DFT results

Calculations on ordered CuInSe$_{0.25}$S$_{1.75}$ [Imm2, #44] with B3LYP yield a computed VBM–CBM gap of 1.4 eV. With DFT-r2SCAN, we obtain for the Nb$_5$S$_2$ (110) surface [I4/mmm, #139] (9.5 Å thin film) a work function Φ of 4.1 eV. Calculations on the ordered In$_{0.2}$Ga$_{0.2}$Al$_{0.6}$Sb (010) surface [Imm2, #44] (8.8 Å thin film) with DFT-HSE06 yield a computed minimum direct energy gap of 1.331 eV. With HSE12s+SOC, we obtain for the ordered In$_{0.4}$Ga$_{0.6}$P$_{0.2}$Sb$_{0.8}$ (11-20) surface [R3m, #160] (6.5 Å thin film) a computed VBM–CBM gap of 0.6 eV. Calculations on CsLaTe$_2$ [R3m, #160] with DFT-PBEsol yield a single-crystal elastic constant C33 of 47.12 GPa, a single-crystal elastic constant C44 of 14.18 GPa, a VRH Poisson's ratio of 0.283, a polycrystalline P-wave velocity of 2.886 km/s, a speed of sound (shear waves, polycrystal) of 1.588 km/s and a Θ$_D$ (elastic) of 151.8 K. With DFT-PBEsol, we obtain for Nb$_8$TaAl$_3$Mo$_4$ [Pm-3m, #221] a DOS near E$_F$ (about ±0.4 eV) of 0.745 states/eV per atom. Calculations on O$_{C}$ (next to 6 Nb) in TiNb$_5$C$_2$N$_4$ [P1, #1] (substitution level 1/8) with DFT-r2SCAN (remark: doubtful) yield a substitutional energy of -2.7 eV. With DFT-HSE06, we obtain for MoSi2-type OsAl$_2$ a computed minimum direct energy gap of 2.094 eV. With BEEF-vdW, we obtain for As substituting for O (next to 4 Cu) in Ag2Cu2O3 [Fddd] (1 in 12) a DOS near E$_F$ (about ±0.4 eV) of 0.306 states/eV per atom, a net spin magnetisation per cell of 0.003 μ_B and a largest local spin magnetic moment μ$_{spin}$ of 0.000 μ_B. With DFT (LDA), we obtain for L10 NiFe [P4/mmm, #123] a magnetic moment per atom of 1.6 μB per atom. When NiFe (alloy, Fm-3m) is measured, the saturation moment per atom is 1.64 μB (magnetic induction). With DFT-HSE06, we obtain for KAlTe2 [C2/c] an atomic volume of 38 Å³ per atom. With PBEsol+DMFT, we obtain for CrFePd$_3$Pt$_3$ [Amm2, #38] a largest long-lived d-shell local moment in the paramagnetic state of 3.835 μ_B and a largest instantaneous d-electron local moment of 4.014 μ_B. Calculations on the (110) surface of VMnRuCo [F-43m] (8.2 Å film) with optB86b-vdW (remark: doubtful) yield a work function Φ of 4.9 eV. Calculations on Sb$_{Mg}$ in MgCuSnS$_4$ [Imma, #74] (substitution level 1/4) with WC yield a DOS near E$_F$ (about ±0.4 eV) of 0.410 states/eV per atom. Calculations on Ta$_4$CrMo$_5$C$_4$N$_6$ [P3m1, #156] (long dopant–dopant distance) with DFT-HSE06 (remark: doubtful: it includes the strain energy of another functional's geometry) yield a pair interaction energy (negative = attractive) of 0.207 eV. Calculations on Ga$_{Mn}$ in CsLiMnTe$_2$ [I-4m2, #119] (substitution level 1/5) with sX-LDA (remark: not the ground state) yield a computed max. energy gap near E$_F$ of 1.185 eV, a computed energy gap between occupied and unoccupied states of 0.345 eV, a net spin magnetisation per cell of 19 μ_B and a largest local spin magnetic moment μ$_{spin}$ of 4.692 μ_B. Calculations on Pt$_{Ru}$ (site 1 of 3) in Ta$_2$Ru$_3$Si$_2$ [R3m, #160] (substitution level 1/12) with BLYP yield a computed max. energy gap near E$_F$ of 0.243 eV and a computed energy gap between occupied and unoccupied states of 0.000 eV. With DFT-r2SCAN, we obtain for Zn$_{Ag}$ in Y$_3$Ag$_2$Al [P4/mmm, #123] (substitution level 1/8) an a of 3.602 Å, a lattice constant c of 10.94 Å, an average distance from the dopant site to its 8 nearest neighbors of 3.112 Å and a ΔV$_{atom}$/V$_{atom}$ of -0.334 %. Calculations on a neutral Zn vacancy in Ti2Pt2NiCuZn2 [P-4m2] (32-atom cell, from the pure elements) with DFT-r2SCAN (remark: doubtful) yield an E$_{form}$ of 2.0 eV. With r2SCAN+rVV10, we obtain for V$_{Li}^{×}$ in Ba$_2$LiOsO$_6$ [Fm-3m, #225] (40-atom supercell) a DOS near E$_F$ (about ±0.4 eV) of 0.469 states/eV per atom. With DFT-PBEsol, we obtain for Fe$_{Mn}$ (site 1 of 2) in Mn$_2$CoNi [I-4m2, #119] (substitution level 1/16) (remark: doubtful) an a of 3.479 Å, a lattice constant c of 7.074 Å, an average distance from the dopant site to its 12 nearest neighbors of 2.467 Å and a ΔV$_{atom}$/V$_{atom}$ of -0.112 %. Calculations on Mo$_2$Ru$_3$Si$_3$Ge$_2$ [P2/m, #10] with DFT-HSE06 yield a DOS near E$_F$ (about ±0.4 eV) of 0.491 states/eV per atom. Calculations on a sheet of ZrV2Te6 [C2/m] (1 layer) with optB88-vdW (remark: doubtful: the cells may differ in a second way, such as a distortion that only some of them made, so their differences needn't come from the stated change) yield a magnetic moment per atom of 0.3 μB per atom. Calculations on Ge substituting for Sb in USbBi [P4/nmm] (1 in 8) with DFT-PBEsol yield a DOS near E$_F$ (about ±0.4 eV) of 2.261 states/eV per atom, an electron spin polarization in an energy window around E$_F$ of 2.09 %, a net spin magnetisation per cell of 0.450 μ_B and a largest local spin magnetic moment μ$_{spin}$ of 1.970 μ_B.